Within r²SCAN, the (21-31) surface of Ho3Cu3AlSi2 (P-62m) is found to have a surface energy of 1.46 J/m^2.

Within r²SCAN, orthorhombic Sr2HfO4 (Pbam) is found to have a modulus of elasticity in shear of 63 GPa and a tensile modulus of 161 GPa.

Within r²SCAN, monoclinic Sc5Se6 (C2/m) is found to have a ΔEf of -1.94 eV/atom.

rhombohedral Ca4ZnO5 (R-3m) (ion: Ni2+, site: Ca) was studied in NEVPT2, where its Ni²⁺ ³A_2 → ³T_2 transition energy equals 0.88 eV, its d–d excitation energy to the ³T_1(F) state of nickel(II) equals 1.51 eV and its Ni²⁺ ³A_2 → ³T_1(P) transition energy equals 3.13 eV.

triclinic HgZn2Ge3I12 (P1) was studied in r²SCAN, where its volume equals 39.6 Å³/atom.

a (10-10)-oriented rhombohedral Ho3As5O12 surface (R3) was studied in r²SCAN, where its surface energy equals 0.71 J/m^2.

Within r²SCAN, monoclinic ScHf6TiN10 (Cm) is found to have a volume of 11.7 Å³/atom.

a (010)-oriented monoclinic Hf7Pd35Te12 surface (C2/m) was studied in RPBE, where its RPBE ΔE_ads(*H) equals -0.16 eV.

Within a hybrid's calculation of manganese's light (HSE06 ΔSCF on r2SCAN+U's structure, scaled to measurement), rhombohedral CsTlMgSnO4 (R3) (ion: Mn2+) is found to have a Mn²⁺ emission energy of 2.3 eV.

NiAu7In (P312) was studied in r²SCAN, where its magnetization M equals 0.00 μB per atom.

Within r²SCAN, Pt5Zn2 (Ibam) is found to have a theoretical density of 17.33 g/cm^3, a cohesive energy (E_coh) of 4.75 eV/atom and a density of states at the Fermi energy of 0.628 per eV per atom.

Within r²SCAN, cubic ordered Ba0.75Sr0.25O (Pm-3m) is found to have a ΔEf of -2.78 eV/atom.

orthorhombic Mg3NiO4 (Cmmm) was studied in r2SCAN+U, where its magnetization M equals 0.00 μB per atom.

Within r²SCAN, orthorhombic TiNiB2 (Cmcm) is found to have a volume of 9.1 Å³/atom.

Within r²SCAN, the (331) surface of Ni2ZrSn (Fm-3m) (no spin) is found to have a surface energy of 1.68 J/m^2.

Within r2SCAN+rVV10, a (100)-oriented tetragonal Mg5InAl9Te20 surface (I-4) is found to have a surface energy of 0.56 J/m^2.

Within r²SCAN, a (10-1)-oriented monoclinic Hf4Ir2Pd2Sn2SbAs surface (C2) is found to have a surface energy of 1.86 J/m^2.

trigonal AgPt2IrSe6 (P-31m) was studied in HSE, where its theoretical Eg equals 0.42 eV.

Within r²SCAN, a (213)-oriented tetragonal PdAu surface (I41/amd) is found to have a surface energy of 1.46 J/m^2.

A neutral O vacancy in monoclinic Hg4Ti6Ta4O25 (P2/c) (O-rich) was studied in r2SCAN+U, where its formation energy E_f equals 0.76 eV.

a (20-21)-oriented trigonal LaSc7Au8Ge8 surface (P3m1) was studied in r²SCAN, where its surface energy equals 1.25 J/m^2.

Within r²SCAN, tetragonal Pt3Ga2Si4 (I4/mmm) is found to have a volume of 16.4 Å³/atom.

hexagonal WRe4C3 (P-6m2) (pH: 0) was studied in a Pourbaix diagram (r2SCAN, with tabulated energies of ions and oxides), where its ΔG_pbx (pH 0, 0.3 V) equals 0.52 eV/atom, its fraction of atoms, not counting oxygen and hydrogen, that pass into solution or the gas phase at pH 0 and a potential of 0.3 V equals 38 % and its volume ratio of oxygen-containing solid products to the parent phase at pH 0 and 0.3 V equals 2.0.

Within r²SCAN, Ge2Si (P42/ncm) is found to have a hydrogenic donor ionization energy ED of 16.0 meV, an orbit radius of a donor electron in the hydrogenic model of 33.6 Å and a static dielectric constant for point-charge screening of 13.3.